DFT results

compound  space group  case  functional  remark  result  experiment
Sr2TiCrO6  P4/mmm  -  PBE+U  -  magnetic moment per atom 0.20 Bohr magnetons per atom  -
AlFeN2O8  C2  -  revPBE  -  harmonic mean of the directional hole effective masses 3.186 m₀; largest local magnetic moment (spin contribution) 3.823 Bohr magnetons  -
dicopper selenide  Pn-3m  -  PBE  -  mean atomic volume 23.8 Å³/atom  Cu2Se (F-43m): volume = 16.60 Å³/atom (diffraction)
BaSrZr2O6  Amm2  -1.5% biaxial strain in the (010) plane  PBE  -  lattice constant a 8.280 Å; unit-cell edge length b 6.007 Å; c-axis length 5.868 Å; density 5.728 g/cm^3; average nearest-neighbor distance ⟨d_NN⟩ 2.228 Å; min. O–1NN distance 2.045 Å  -
Zn2MgCd3O6  P31m  ε_[11-20] = +1%, uniaxial  r²SCAN+D3(BJ)-ATM  -  mean atomic volume 13.9 Å³/atom  -
wurtzite zinc monosulfide  P63mc  (11-20) plane strained biaxially by -1.2%  PBE  -  mean atomic volume 19.9 Å³/atom  unstrained ZnS (P63mc): volume = 19.81 Å³/atom (diffraction)
Ru3ZrC  Pm-3m  +3% shear, axes [001] and [110]  optB88-vdW  -  electronic density of states near the Fermi level (within about 0.2 eV) 0.328 states/eV per atom; strain-induced change in total energy 5.128 meV/atom; tangential stress 3.967 GPa  -
Al2SeS  P3m1  -  LDA  -  E_f -0.81 eV/atom  -
Ag3Mn2La  P6/mmm  -  revPBE  -  magnetic moment per atom 1.20 Bohr magnetons per atom  -
PbSi2CGe2  Imm2  -  PBE  -  electronic density of states near the Fermi level (within about 0.2 eV) 0.362 states/eV per atom  -
BiSb3Te6  -  sheet, +2% biaxial strain in its plane  PBE  -  effective mass of electrons 0.09 m₀  -
CuCo2Fe  P4/mmm  -  EAM (force field)  -  mean atomic volume 11.4 Å³/atom  -
TaWSe4  P-3m1  in the unit cell of WTaS4  rVV10  -  bulk modulus K 103 GPa  -
In4PAs3  I-42m  -  PW91  doubtful: it includes the strain energy of another functional's geometry  energy relative to the ordered P-4m2 structure -0.936 meV/atom  -
Nb2CPb  P63/mmc  -  PBEsol  -  electronic density of states near the Fermi level (within about 0.2 eV) 0.427 states/eV per atom; Hill shear modulus 80.03 GPa; polycrystalline Young's modulus (Hill) 206.1 GPa; elastic constant C11 270.8 GPa; elastic constant C12 100.1 GPa; elastic constant C13 118.5 GPa  -
B2 nickel monoaluminide  Pm-3m  -  LDA  -  mean atomic volume 11.4 Å³/atom  volume = 11.96 Å³/atom (diffraction)
ZrHf3O8  P-4m2  (100) plane strained biaxially by -0.5%  PBE  -  calculated minimum direct energy gap 4.359 eV  -
TiTaSiGe  Pmm2  -  PBEsol  -  mean atomic volume 15.5 Å³/atom  -
W2Nb2STe7  Cm  -  PBE  doubtful: it includes the strain energy of another functional's geometry  E_f -0.31 eV/atom  -
half-Heusler yttrium palladium bismuthide  F-43m  -  PBEsol  -  lowest zone-center optical phonon frequency (negative if imaginary) 130.7 cm⁻¹  -
Al6NiCoRu  P-3m1  (0001) plane strained biaxially by +2%  PBEsol  -  perpendicular strain ε_⊥ along the (0001) normal -1.978 %  -
CuNaSe  P4/nmm  ε_[110] = -1.2%, uniaxial  PET-MAD-S 1.6 (machine-learned potential)  without LO-TO splitting  maximum zone-center phonon frequency (no LO-TO splitting) 195 cm⁻¹  -
β-hafnium molybdate  C2/c  (001) plane strained biaxially by +2%  HSE06@PBE  -  calculated E_gap 4.66 eV  -
CaGeCO  P3m1  -  MACE-MPA-0 (machine-learned potential)  without LO-TO splitting  maximum zone-center phonon frequency (no LO-TO splitting) 814 cm⁻¹  -
TiZr2TaO8  C2/m  -  MACE-MPA-0 (machine-learned potential)  without LO-TO splitting  maximum zone-center phonon frequency (no LO-TO splitting) 720 cm⁻¹  -
GaAlNP  Cm  +0.8% biaxial strain in the (001) plane  MACE-MPA-0 (machine-learned potential)  -  strain-induced change in total energy 0.942 meV/atom; avg. in-plane stress (+ = tension) 1.223 GPa  -
Al3PAs2  P3m1  -  GFN1-xTB (tight binding)  -  mean atomic volume 21.5 Å³/atom  -
MoTiCN  P3m1  -  MACE-MPA-0 (machine-learned potential)  -  E_f -0.63 eV/atom  -
NbRuBa2O6  P4/mmm  ε_[110] = +1%, uniaxial  LAK  -  calculated E_gap 0.00 eV  -
ReMo3S5Se3  Pm  (001) plane strained biaxially by +0.75%  PBE+D3(BJ)  -  lattice constant a 5.534 Å; unit-cell edge length b 3.187 Å; c-axis length 12.29 Å; density 6.673 g/cm^3; average nearest-neighbor distance ⟨d_NN⟩ 2.432 Å; min. Se–1NN distance 2.519 Å  -
TiVCN  P4/mmm  ε = +2% along [001], all other strain components zero  PW91  -  electronic density of states near the Fermi level (within about 0.2 eV) 0.557 states/eV per atom; average electron speed at the Fermi level 4.720 10⁵ m/s  -
AlScN2  P3m1  -  PBE  -  calculated E_gap 2.83 eV  -